Calculated properties

When Mg2Sc3Ni2(110) (Cmmm) (7.2 Å film) is calculated with hybrid DFT (HSE06), the magnetic moment is 0.1 μ_B/atom.
When In4PSb3 (Cm) is calculated with DFT (r2SCAN), the mean density of states in a window of roughly ±0.4 eV centred on E_F is 0.054 states/eV per atom.
We ran SevenNet-l3i5+D3(BJ) (machine-learned potential) on ZrGeO4 (I4_1/amd) and found that its average volume per atom is 12 A^3/atom. Experimentally, ZrGeO4 (I41/a) has a volume of 10.41 Å³/atom (diffraction).
We ran hybrid DFT (HSE06) on Sr2OBr2 (Ibam) and found that its calculated largest spacing between adjacent energy levels near the Fermi level is 4.765 eV and its calculated energy gap between occupied and unoccupied states is 4.765 eV.